When Na2CoGaO4 (P-3m1) is calculated with SevenNet-0 (machine-learned potential), the C44 is 29.04 GPa, the Hill-averaged Poisson ratio is 0.299, the isotropic aggregate VP is 5.497 km/s, the aggregate shear-wave velocity VS is 2.944 km/s and the θD from elastic constants is 445.4 K.

We ran GGA-PBEsol on ScAl2N3 (P3m1) (+2% biaxial strain in the (0001) plane, other dimensions held) and found that its nearest-neighbor distance averaged over all atoms is 1.942 Å, its shortest center-to-vertex distance in the N coordination polyhedron is 1.906 Å and its largest N–ligand distance in the first coordination shell is 2.144 Å.

When Ti2CoNi3Si6 (Amm2) is calculated with GGA-PBEsol, the atomic volume is 13.6 Å³ per atom.

Experiment gives Sr2SnO4 (Cmce) an optical gap of 4.6 eV (roughly, at an unstated temperature, by optical absorption). We ran GGA-PBEsol on Ruddlesden-Popper Sr2SnO4 (I4/mmm) and found that its calculated bandgap energy is 2.80 eV.

When Zn6STe5 (Cm) is calculated with GGA-PBE, the electron effective mass is 0.11 m_e.

We ran GGA-PBEsol on SSeI4 (Cmmm) and found that its calculated bandgap energy is 0.64 eV.

We ran MACE-MPA-0 (machine-learned potential) on Ir2CoPdSi8 (R-3m) and found that its wavenumber of the lowest-lying optical phonon at the Brillouin zone centre (negative if imaginary) is 41.84 cm-1.

We ran GGA-PBE on HgPSe2 (R-3m) (at 0.5 GPa) and found that its DOS near EF (about ±0.2 eV) is 0.493 states/eV per atom and its Fermi velocity averaged over the Fermi surface is 6.783 10⁵ m/s.

When an ultrathin sheet of SnSSe is calculated with GGA-PBE, the mean in-plane stiffness (2D Young's modulus) is 59.21 N/m.

When Au5Ag (P2/m) (-1.2% biaxial strain parallel to (001)) is calculated with GGA-PBEsol (remark: doubtful), the elastic strain energy is 4.425 meV/atom.

When TiWN2 (P4/mmm) is calculated with PET-OMat-S (machine-learned potential), the atomic volume is 10.0 Å³ per atom.

When LiAg3Pd2H4 (Amm2) is calculated with r²SCAN, the atomic volume is 11.2 Å³ per atom.

We ran GGA-PBEsol on PtRuGeSi (Pm) (remark: doubtful) and found that its DOS near EF (about ±0.2 eV) is 0.140 states/eV per atom.

As measured, RbZn4As3 (P4/mmm) has a volume of 22.52 Å³/atom (200 K, diffraction). We ran PET-OMat-S (machine-learned potential) on RbZn4As3 (P4/mmm) and found that its atomic volume is 23.5 Å³ per atom.

When PbSi5Ge6 (P3m1) is calculated with PET-OMat-S (machine-learned potential), the wavenumber of the lowest-lying optical phonon at the Brillouin zone centre (negative if imaginary) is 27.52 cm-1.

We ran PET-MAD-S 1.6 (machine-learned potential) on Y2Sc5N7 (R-3m) and found that its GH is 147.2 GPa, its Young's modulus (Voigt–Reuss–Hill average) is 344.6 GPa, its C11 is 363.5 GPa, its C12 is 79.31 GPa, its C13 is 73.36 GPa and its C33 is 388.3 GPa.